Computed values

r2SCAN gives La₂Ba₂O₅ in P2₁/c (+1.5% (001) biaxial strain, out-of-plane dimension fixed) an energy difference ΔE with respect to the unstrained lattice of 4.004 meV/atom and a mean in-plane stress σ_∥ (positive = tensile) of 2.578 GPa.
MACE-MPA-0 (machine-learned potential) predicts that Cu₇Ti₃ in C2/m has a ΔH_f of 0.0 eV per atom.
DD-RSH-CAM gives SnMgSSe in P6₃mc (constrained to the CdSnSSe lattice) an energy at which optical absorption first reaches 10 per micrometre of 2.885 eV, a power reflection coefficient at 589 nm of 21.95 %, an index of refraction n for 589 nm light of 2.763, an optical constant k at λ = 589 nm of 0.000, an index of refraction n for 193 nm light of 1.935 and an optical constant k at λ = 193 nm of 1.301.
HSE06 predicts that Al₄Ga₃CuCa₂ in P4̄m2 has a lowest optical phonon frequency at Γ (imaginary shown as negative) of 53.18 cm^-1.
MACE-MPA-0 (machine-learned potential) predicts that InPS₂ in R3̄m has a V/N of 23 Å3/atom.
PBEsol gives Cu₇Nb in Fm3̄m (constrained to the NbCo₇ lattice) a mean nearest-neighbour (NN) spacing of 2.509 Å and an average nearest-neighbor distance at the 12-coordinate Cu site of 2.509 Å.
r2SCAN predicts that perovskite BiSrO₃ (+3% (010) biaxial strain, out-of-plane dimension fixed) has an electron effective mass m* of 0.39 m0.
SevenNet-l3i5 (machine-learned potential) predicts that Cu9Se8 in Fm-3m has a G_Hill of 7.21 GPa, a polycrystalline Young's modulus (Hill) of 20.78 GPa, an elastic stiffness coefficient c11 of 62.18 GPa, an elastic stiffness coefficient c12 of 56.14 GPa, an elastic stiffness coefficient c44 of 12.75 GPa and a ν (Hill average) of 0.440.
vdW-DF3-opt1 predicts that Au₂LaGeSb in P4/nmm has a ΔH_f of -0.6 eV per atom.
PBEsol gives Cu₂DySi₂ in I4/mmm (+1% [001] uniaxial strain) a magnetic moment per atom of 0.9 μB/atom.
PBEsol gives Sn₂MgSrSe₄ in Cmmm a ΔH_f of -1.0 eV per atom.
Measurements on unstrained VTe (P63/mmc) find a volume of 20.61 Å³/atom (diffraction). MACE-MPA-0+D3(BJ) (machine-learned potential) predicts that VTe in Cmcm (+2% biaxial strain in the (001) plane) has a V/N of 21 Å3/atom.